monoclinic WO2: theory against experiment

Formation energy. Experiment gives -590 kJ/mol, or -2.04 eV/atom (formation enthalpy, 298 K), -562.8 kJ/mol, or -1.944 eV/atom (formation enthalpy) and -570 kJ/mol, or -1.97 eV/atom (formation enthalpy, 298 K). Calculations give -1.99 eV/atom with RPA, on the r2SCAN structure, -2.01 eV/atom with PBEsol, -2.242 eV/atom with vdW-DF2, -1.883 eV/atom with HSE06, -2.088 eV/atom with optB86b-vdW, -1.981 eV/atom with HSEsol, -1.906 eV/atom with PBE, -2.004 eV/atom with PET-OMATPES (a learned potential that was trained on r2SCAN), at its own relaxed structure and not DFT's, -1.866 eV/atom with HSE06, corrected for spin-orbit coupling, -2.095 eV/atom with r2SCAN, -1.888 eV/atom with PBE0, -2.312 eV/atom with LDA, -1.861 eV/atom with revTPSS and -2.087 eV/atom with B3LYP.

Density. In the lab it is 10.82 g/cm³ (δ, theoretical (X-ray) density), 10.8 g/cm³ (monoclinic, 298 K) and 11.05 g/cm³. Calculations give 10.86 g/cm³ with HSE06, 10.66 g/cm³ with rev-vdW-DF2, 10.46 g/cm³ with r2SCAN+U, 10.77 g/cm³ with r2SCAN and 10.84 g/cm³ with r2SCAN+rVV10.

Cohesive energy. Measurements give 6.71 eV per atom (heats of formation) and 6.63 eV per atom (atomization enthalpy at 298 K, from measured heats, thermochemical cycle). Calculations give 6.84 eV/atom with r2SCAN+rVV10, 6.44 eV/atom with RPA, on the r2SCAN structure and 6.64 eV/atom with r2SCAN.

Volume. Measurements give 11.09 Å³/atom (diffraction). Calculations give 11.3 Å³/atom with optB88-vdW, 11.42 Å³/atom with BEEF-vdW, 10.8 Å³/atom with LDA, 11.04 Å³/atom with MS2, 11.02 Å³/atom with PBEsol, 11.52 Å³/atom with RPBE, 11.01 Å³/atom with PBE0, 11.16 Å³/atom with revTPSS, 11.33 Å³/atom with PBE, 10.94 Å³/atom with r2SCAN0, 11.93 Å³/atom with vdW-DF2, 11 Å³/atom with HSE06, 11.01 Å³/atom with AM05 and 11.09 Å³/atom with r2SCAN.